Calculated properties

Formula, Space group, Case, experiment, Method, Remark, Result
In₂GaAlAs₄, "Pmm2, No. 25", (100)-plane biaxial strain: +0.5%, -, PET-OMat-S (machine-learned potential), -, strain energy Es 0.467 meV per atom; average in-plane stress (tensile positive) 0.562 GPa
InGaAlP3, Imm2, -, -, PET-OMat-S (machine-learned potential), -, elastic-constant Debye temperature TD 386.7 K
cubic KCdF3, Pm-3m, -, KCdF3 (Pnma): refractive index = 1.46 (at 589 nm), DFT (PBE), -, min. optical phonon freq. at Γ (imag. as negative) -31.09 1/cm; mean high-frequency relative permittivity 2.303; isotropically averaged refractive index n(λ → ∞) 1.518; refractive index difference ne − no 0.000
BaSrRuO₄, "I4mm, No. 107", -, -, LAK, doubtful, highest spin moment of any atom 1.376 μB
GeSiO₄, "P3̄m1, No. 164", -, -, HSE06@PBE, -, calculated Eg^dir 5.914 eV
SbGe₂BiSe₅, "P3m1, No. 156", -, -, rev-vdW-DF2, -, electronic density of states near the Fermi level (within about 0.2 eV) 0.126 states/eV per atom
Gd₄Pd₄Ga₂Si, "C2/c, No. 15", -, -, PBE+U, -, a-axis lattice constant 21.54 Å; lattice parameter b 5.627 Å; unit cell dimension c 7.920 Å; conventional-cell β 108.6 degrees
Sr₃SSe₂, "P6̄m2, No. 187", constrained to the Ca₃SSe₂ lattice, -, PET-OMat-S+D3(BJ) (machine-learned potential), -, second-order elastic constant C44 62.29 GPa
Zn₂SnSiO₆, "R3, No. 146", -, -, DFT (PBE), -, calculated bandgap 2.16 eV
Sc₂AlN₃, "Immm, No. 71", -, -, DFT (PBE), -, directionally averaged hole effective mass (harmonic mean) 0.391 m_0
rutile MnF₂, -, -, "bulk modulus = 89.1 GPa (rutile, 293 K, isothermal, Hill average of single-crystal constants, pulse ultrasonic)", DFT (PBEsol), -, bulk modulus B 96 GPa
tetragonal PbTiO3, P4mm, +2.4% uniaxial strain along [110], "unstrained PbTiO3 (P4mm): density = 7.9 g/cm³ (single crystal); unstrained PbTiO3 (P4mm): a = 3.895, c = 4.171 Å (90 K, diffraction)", DFT (PBEsol), -, a-axis lattice constant 3.925 Å; ρ_calc 8.028 g/cm3; average nearest-neighbour interatomic distance 2.013 Å; d_min(O–first shell) 1.786 Å; longest O bond length in the first coordination shell 1.983 Å